Computed values

With PBEsol, we obtain for CaZr2TeO8 (Cmmm) ((001) biaxial strain, ε = -1.5%) an atomic volume of 12 Å3/atom.

With MS-PBEl, we obtain for Al4AsSb3 (Amm2) an atomic volume of 28 Å3/atom.

Calculations on PbMgSeTe (R3m) with PBEsol yield an atomic volume of 27 Å3/atom.

Calculations on Sc2S (P4/nmm) ((100) biaxial strain, ε = -0.75%) with r2SCAN yield an atomic volume of 20 Å3/atom.

Calculations on NbIrTiAl (F-43m) with optB88-vdW (remark: not the ground state) yield an atomic volume of 16 Å3/atom.

With LDA, we obtain for hexagonal YSi2 (uniaxial strain ε = +2.4% along [1-100]) an atomic volume of 18 Å3/atom. As measured, unstrained YSi2 (P6/mmm) has a volume of 17.71 Å³/atom (diffraction).

With r2SCAN, we obtain for c-BP (uniaxial strain ε = -1.6% along [001]) an atomic volume of 12 Å3/atom. When unstrained BP (F-43m) is measured, the volume is 11.77 Å³/atom (diffraction).

With r2SCAN, we obtain for K2Se (Pnma) an atomic volume of 34 Å3/atom. When K2Se (Fm-3m) is measured, the volume is 37.69 Å³/atom (diffraction).